DFT results

PBEsol predicts that Al3PAs2 in Cmc21 (+3% uniaxial strain along [010]) has a hole mass (harmonic mean over directions) of 0.331 m_e, an energy relative to the unstrained cell of 6.756 meV/atom and a uniaxial stress, positive in tension of 3.308 GPa.
PBEsol predicts that Mg$_2$Sb$_2$Yb in P$\bar{3}$m1 (remark: 4f levels left out) has a calculated smallest direct gap of 1.349 eV.
PET-OMAD-S+D3(BJ) (machine-learned potential) gives a sheet of Mo2SSe3 (-1.5% biaxial strain in its plane) an energy relative to the unstrained cell of 6.327 meV/atom and a mean in-plane stress, positive in tension of -2.360 N/m.
revPBE gives CdCrTe$_2$ in R3m (remark: doubtful: it includes the strain energy of another functional's geometry) a formation energy of -0.18 eV/atom.
GLLB-SC predicts that ordered HgCl$_{0.5}$I$_{0.5}$ in I4mm (+3% uniaxial deformation along [110]) has a calculated smallest direct gap of 3.484 eV.
PBE+D3 predicts that an atomically thin sheet of BiSbTe$_3$ (both in-plane lattice constants changed by +1.5%) has an energy relative to the unstrained cell of 3.750 meV/atom and a mean in-plane stress, positive in tension of 1.181 N/m.
LDA predicts that ordered Mg$_{0.25}$Zn$_{0.75}$O in Amm2 (+2.25% uniaxial deformation along [001]) has a calculated smallest direct gap of 1.160 eV. In experiments on Mg0.25Zn0.75O (alloy, wurtzite, P63mc), the band gap is 3.8 eV (film, 300 K, optical absorption).
SevenNet-l3i5 (machine-learned potential) gives Al$_2$C$_3$Ta$_5$ in R$\bar{3}$m a formation energy of -0.59 eV/atom.
PBE gives AlAs$_2$Ga$_2$N in Pm an elastic Debye temperature of 381.6 K.
LAK gives pyrochlore bismuth ruthenate a volume of 12.8 Å³/atom.
r2SCAN predicts that SnGeC2 in Cm (+1% biaxial strain in the (001) plane) has a hole mass (harmonic mean over directions) of 0.368 m_e, an energy relative to the unstrained cell of 3.371 meV/atom and a mean in-plane stress, positive in tension of 3.971 GPa.
LDA (VWN) gives Co$_3$Pd in Imm2 (AFM stacking of FM (100) layers) a net magnetic moment of 0.00 μB/atom.
PBEsol gives Li in Fm-3m (+1% biaxial strain in the (111) plane) a volume of 20.5 Å³/atom. When unstrained Li (Fm-3m) is measured, the volume is 21.35 Å³/atom (diffraction).
PBEsol gives BiGaPSb in Pmm2 a formation energy of 0.10 eV/atom.
GW (G₀W₀@PBE) gives Cd$_3$SeTe$_2$ in P3m1 a calculated smallest direct gap of 0.793 eV.
rigid-ion Morse (force field) gives ordered Zr$_{0.25}$Ti$_{0.75}$O$_2$ in P$\bar{4}$m2 (-3% uniaxial deformation along [001]) a volume of 12.0 Å³/atom.
PBEsol predicts that FeO$_6$RuTi$_2$ in R3 (-0.75% uniaxial deformation along [11$\bar{2}$0]) has a lattice constant c of 14.52 Å, a density of 6.059 g/cm³, a mean distance to the nearest neighbour of 1.933 Å, a shortest distance from Ru to its first shell of neighbours of 2.030 Å, a longest distance from Ru to its first shell of neighbours of 2.086 Å and a mean transverse strain of 0.310 %.
PBEsol predicts that HfP$_2$Sr in R$\bar{3}$m has a density of states within about 0.2 eV of the Fermi level of 0.155 states/eV per atom, a mean Fermi velocity of 5.939 10⁵ m/s, a shear modulus (Hill average) of 53.77 GPa, a Young's modulus (Hill average) of 132.8 GPa, an elastic constant C11 of 148.9 GPa and an elastic constant C12 of 39.61 GPa.
PBEsol gives AsCaISr in Pmm2 (in the SrCaPI lattice) (remark: without LO-TO splitting) a highest zone-center phonon frequency of 254 cm-1.
PBEsol gives Co$_2$LaP$_2$ in I4/mmm (in the LaCo$_2$B$_2$ lattice) a density of states within about 0.2 eV of the Fermi level of 0.777 states/eV per atom.
SevenNet-l3i5 (machine-learned potential) gives cobalt digermanide (CoGe$_2$) in Cmce a formation energy of -0.18 eV/atom.
PBE gives Cu$_2$FeSe$_3$ in P$\bar{6}$m2 (remark: not the ground state) a formation energy of -0.03 eV/atom.
HSE06 gives CNbTa in P$\bar{3}$m1 ((11$\bar{2}$0) biaxial strain, ε = +0.75%) a calculated band gap of 0.00 eV.
PBEsol gives As$_3$Ga$_5$N$_2$ in Imm2 (external pressure of 3 GPa) a volume of 16.9 Å³/atom.